First-principles data

With AM05+SOC, we obtain for rock-salt LuS (space group Fm-3m) (-3% biaxial strain in the (110) plane) (remark: doubtful: the k-mesh, or the interpolation on it, may be too coarse) a near-Fermi-level density of states (DOS, window half-width ≈ 0.2 eV) of 0.373 states/eV per atom and a mean carrier speed at the Fermi energy of 9.829 10⁵ m/s.

With PBE, we obtain for tetragonal ordered Ba0.5Sr0.5ZrO3 (space group P4/mmm) (ε = +1.6% along [100], all other strain components zero) (remark: doubtful) a hole eff. mass (directional harmonic avg.) of 1.209 m_e.

Calculations on hexagonal Co6Ge2Si (space group P-6) with PET-OMat-S (machine-learned potential) yield a Voigt–Reuss–Hill shear modulus of 84.89 GPa, a Hill Young's modulus E_H of 220.3 GPa, an elastic stiffness constant C11 of 307.8 GPa, an elastic stiffness constant C12 of 157.8 GPa, an elastic stiffness constant C13 of 114.5 GPa and an elastic stiffness constant C33 of 257.2 GPa.

When unstrained LaCl3 (P63/m) is measured, the optical gap is 6.53 eV (10 K, luminescence excitation spectrum). Calculations on hexagonal lanthanum trichloride (space group P63/m) (+3.6% equibiaxial strain in (0001)) with HSE06@PBE yield a calculated smallest direct gap of 6.299 eV.

With rSCAN, we obtain for orthorhombic ordered Sn0.75Si0.25C (space group Amm2) (ordered Imm2 structure) a calculated band gap E_g of 1.18 eV.

Calculations on SnSi5C6 (space group P3m1) (-0.8% biaxial strain in the (0001) plane) with PBE yield an out-of-plane strain ε_⊥ for the (0001) orientation of 0.180 %.

With PBE, we obtain for monoclinic Sc3Y2N5 (space group C2/m) (-1.5% equibiaxial strain in (001)) an average volume per atom of 12.5 Å³ per atom.

In experiments on unstrained BeSe (F-43m), the band gap is 4.2 eV. With r2SCANh, we obtain for zinc-blende BeSe (space group F-43m) (+1.5% shear strain between [110] and [001]) a calculated band gap E_g of 3.56 eV.